First-principles data

crystal	symmetry	case	functional	remark	result	measured
Pd<sub>2</sub>Nb	Immm	P = 6 GPa	DFT (PBEsol)	-	lowest Γ-point phonon frequency excluding acoustic modes (imaginary reported as negative) 143.9 cm-1	-
double perovskite TaAlSr<sub>2</sub>O<sub>6</sub>	-	+1.2% strain applied along the [001] axis	PET-OMat-S (machine-learned potential)	-	lowest Γ-point phonon frequency excluding acoustic modes (imaginary reported as negative) -32.14 cm-1	-
Nb	Fddd	biaxially strained by +1.5% in the (010) plane, cell otherwise fixed	hybrid DFT (HSE06)	-	lowest Γ-point phonon frequency excluding acoustic modes (imaginary reported as negative) 33.20 cm-1	-
AlCu<sub>2</sub>Ti	F-43m	-	SOGGA11	-	lowest Γ-point phonon frequency excluding acoustic modes (imaginary reported as negative) 165.8 cm-1	-
ScLi<sub>2</sub>CsBr<sub>6</sub>	R-3	-	r²SCAN+D3(BJ)	-	lowest Γ-point phonon frequency excluding acoustic modes (imaginary reported as negative) 34.41 cm-1; mean clamped-ion dielectric constant 2.849; n<sub>∞</sub> (orientational average) 1.688; Δn (n<sub>e</sub> − n<sub>o</sub>) -0.118	-
CsZn4BiAs2	P4/mmm	-	DFT (PBEsol)	-	lowest Γ-point phonon frequency excluding acoustic modes (imaginary reported as negative) -38.81 cm-1	-
TaKO<sub>3</sub>	Cmmm	-	DFT (PBEsol)	doubtful	lowest Γ-point phonon frequency excluding acoustic modes (imaginary reported as negative) 54.56 cm-1	-
Al<sub>2</sub>MgO<sub>4</sub> spinel	Fd-3m	+2.4% strain applied along the [111] axis	DFT (PBEsol)	-	lowest Γ-point phonon frequency excluding acoustic modes (imaginary reported as negative) 245.0 cm-1; mean clamped-ion dielectric constant 3.132; n<sub>∞</sub> (orientational average) 1.770; Δn (n<sub>e</sub> − n<sub>o</sub>) 0.015	unstrained Al2MgO4 (Fd-3m): electronic permittivity 2.77 (300 K, infrared reflectance); unstrained Al2MgO4 (spinel, Fd-3m): refractive index 1.72 (visible light)
Hg<sub>2</sub>Li<sub>2</sub>PSb	R3m	-	DFT (PBEsol)	-	lowest Γ-point phonon frequency excluding acoustic modes (imaginary reported as negative) 28.22 cm-1	-
NiGe	Pmmn	-	hybrid DFT (HSE06)	-	lowest Γ-point phonon frequency excluding acoustic modes (imaginary reported as negative) 96.45 cm-1	-
NbP<sub>2</sub>	C2/m	-	HISS	-	lowest Γ-point phonon frequency excluding acoustic modes (imaginary reported as negative) 190.7 cm-1	-
Zn<sub>3</sub>CdSSe<sub>3</sub>	P3m1	-	hybrid DFT (HSE06)	-	lowest Γ-point phonon frequency excluding acoustic modes (imaginary reported as negative) 35.84 cm-1	-
beta-ZrBaF<sub>6</sub>	-	(001) biaxial strain, ε = +3%	DFT-LDA	doubtful: it relaxed to a cell whose proportions differ from the given one's by over 8%	lowest Γ-point phonon frequency excluding acoustic modes (imaginary reported as negative) -39.37 cm-1	-
Bi<sub>4</sub>Pt<sub>4</sub>Ti<sub>2</sub>Hf	I-42m	-	PET-MAD-S 1.6 (machine-learned potential)	-	lowest Γ-point phonon frequency excluding acoustic modes (imaginary reported as negative) 62.19 cm-1; orientation-averaged phonon thermal conductivity at room temperature 4.345 W/(m K); phonon thermal conductivity κ<sub>ph</sub> in the plane normal to c at room temperature 4.313 W/(m K); lattice thermal conductivity in the c direction at room temperature 4.410 W/(m K); average lattice thermal conductivity of the isotopically pure crystal at room temperature 4.363 W/(m K)	-
AlNi<sub>3</sub>	Fm-3m	-	DFT-LDA	-	lowest Γ-point phonon frequency excluding acoustic modes (imaginary reported as negative) 194.8 cm-1	-
KMg4PAs2	P4/mmm	-	PET-MAD-S 1.6+D3(BJ) (machine-learned potential)	-	lowest Γ-point phonon frequency excluding acoustic modes (imaginary reported as negative) 60.54 cm-1; orientation-averaged phonon thermal conductivity at room temperature 3.049 W/(m K); phonon thermal conductivity κ<sub>ph</sub> in the plane normal to c at room temperature 4.053 W/(m K); lattice thermal conductivity in the c direction at room temperature 1.040 W/(m K); average lattice thermal conductivity of the isotopically pure crystal at room temperature 3.120 W/(m K)	-
Mo<sub>6</sub>Nb	R-3m	-	hybrid DFT (HSE06)	-	lowest Γ-point phonon frequency excluding acoustic modes (imaginary reported as negative) 188.6 cm-1	-
4H-SiC	P63mc	at 5 GPa	DFT (r2SCAN)	-	lowest Γ-point phonon frequency excluding acoustic modes (imaginary reported as negative) 200.6 cm-1; orientation-averaged phonon thermal conductivity at room temperature 475.2 W/(m K); phonon thermal conductivity κ<sub>ph</sub> in the plane normal to c at room temperature 509.1 W/(m K); lattice thermal conductivity in the c direction at room temperature 407.3 W/(m K); average lattice thermal conductivity of the isotopically pure crystal at room temperature 543.3 W/(m K)	SiC (4H, P63mc): thermal conductivity 4.8 W/(cm K) (single crystal, 5e+15 carriers per cm³, in the basal plane, 298 K, n-type, steady-state temperature difference); SiC (4H, P63mc) at ambient pressure: thermal conductivity 4.9 W/(cm K) (300 K), thermal conductivity 345 W/(m K) (single crystal, along c, 300 K, semi-insulating)
ReFePd	P3m1	-	PET-OMat-S (machine-learned potential)	not the ground state	lowest Γ-point phonon frequency excluding acoustic modes (imaginary reported as negative) 73.15 cm-1	-
Al<sub>3</sub>B<sub>2</sub>P<sub>3</sub>As<sub>2</sub>	R3m	biaxially strained by +1.5% in the (0001) plane, cell otherwise fixed	DFT (PBEsol)	-	lowest Γ-point phonon frequency excluding acoustic modes (imaginary reported as negative) 64.02 cm-1	-
tetragonal YOF	-	+4.5% shear deformation between [110] and [001]	DFT (PBEsol)	-	lowest Γ-point phonon frequency excluding acoustic modes (imaginary reported as negative) 124.1 cm-1; mean clamped-ion dielectric constant 3.452; n<sub>∞</sub> (orientational average) 1.858	unstrained YOF (tetragonal, P4/nmm): refractive index 1.728 (at 589 nm, middle principal value)
Ir<sub>5</sub>Nb	Cmmm	-	hybrid DFT (HSE06)	-	lowest Γ-point phonon frequency excluding acoustic modes (imaginary reported as negative) 115.7 cm-1	-
rocksalt SrO	-	-0.5% strain applied along the [110] axis	DFT (r2SCAN)	-	lowest Γ-point phonon frequency excluding acoustic modes (imaginary reported as negative) 214.2 cm-1	-
Se<sub>5</sub>S<sub>3</sub>	P1	P = 4 GPa	r²SCAN+D3(BJ)	-	lowest Γ-point phonon frequency excluding acoustic modes (imaginary reported as negative) 36.55 cm-1	-
TiBa<sub>2</sub>GeO<sub>6</sub>	Fm-3m	-	DFT (PBEsol)	-	lowest Γ-point phonon frequency excluding acoustic modes (imaginary reported as negative) 139.7 cm-1; mean clamped-ion dielectric constant 5.661; n<sub>∞</sub> (orientational average) 2.379; Δn (n<sub>e</sub> − n<sub>o</sub>) 0.000	-
MnScAsO	P4/nmm	(001) biaxial strain, ε = -0.5%	DFT (r2SCAN)	-	lowest Γ-point phonon frequency excluding acoustic modes (imaginary reported as negative) 44.20 cm-1	-
Cd<sub>3</sub>SnSSe<sub>3</sub>	R3m	-	SevenNet-l3i5 (machine-learned potential)	-	lowest Γ-point phonon frequency excluding acoustic modes (imaginary reported as negative) 17.17 cm-1	-
GaRhTi	P6<sub>3</sub>/mmc	-	DFT (PBEsol)	-	lowest Γ-point phonon frequency excluding acoustic modes (imaginary reported as negative) 59.32 cm-1; phonon-limited basal-plane resistivity at room temperature 27.16 micro-ohm cm; e-ph resistivity at room temperature (I ∥ c) 17.84 micro-ohm cm; λ<sub>ep</sub> 0.465; electron MFP at room temperature 4.716 nm	-
ZnPd2Cu	Fm-3m	+1.6% biaxial strain in the (110) plane	DFT (PBEsol)	-	lowest Γ-point phonon frequency excluding acoustic modes (imaginary reported as negative) 149.5 cm-1	-
GaMn<sub>2</sub>Cr	Fm-3m	(001) biaxial strain, ε = +1.2%	DFT (r2SCAN)	doubtful: the run may have ended in a false, metastable or unconverged electronic or spin state	lowest Γ-point phonon frequency excluding acoustic modes (imaginary reported as negative) 156.5 cm-1	-
Al<sub>4</sub>PAsSb<sub>2</sub>	P-4m2	-	hybrid DFT (HSE06)	-	lowest Γ-point phonon frequency excluding acoustic modes (imaginary reported as negative) 65.26 cm-1	-
Be<sub>2</sub>BaP<sub>2</sub>	I4/mmm	-	DFT (PBEsol)	-	lowest Γ-point phonon frequency excluding acoustic modes (imaginary reported as negative) 109.8 cm-1	-